Crystal & Symmetry & Case & Theory & Remark & V/N [Å^3/atom] & expt. \\
\hline
PtCoNi14 & Amm2 & - & PBEsol & - & 10.7 & - \\
Nb2MoO8 & C2/m, monoclinic & - & r2SCAN & - & 13.8 & - \\
Mg3Al & I4/mmm, tetragonal & - & PBEsol & - & 20.7 & - \\
Li2OsRuF12 & C2, monoclinic & - & PBEsol & - & 11.9 & - \\
Ti2InN & R3m, rhombohedral & under biaxial strain of -4.5% in the (11-20) plane & PET-OMAD-S (machine-learned potential) & - & 13.3 & - \\
Gd3TiO & P-4m2, tetragonal & - & PBEsol & doubtful & 21.4 & - \\
CaF2 & Pnma & - & r2SCAN & - & 12.3 & CaF2 (Fm-3m): volume 13.59 Å³/atom (diffraction) \\
trifluorophosphine sulfide & Pmn2_1, orthorhombic & 8 GPa & HSE06+D3 & - & 13.7 & - \\